With HSEsol, we obtain for tetragonal lanthanum vanadate (No. 141) a calculated VBM–CBM gap of 4.65 eV. In experiments on LaVO4 (monoclinic monazite, P21/c), the band gap is 3.5 eV (powder). Calculations on orthorhombic lithium hafnate (No. 65) with r²SCAN yield a calculated VBM–CBM gap of 4.63 eV.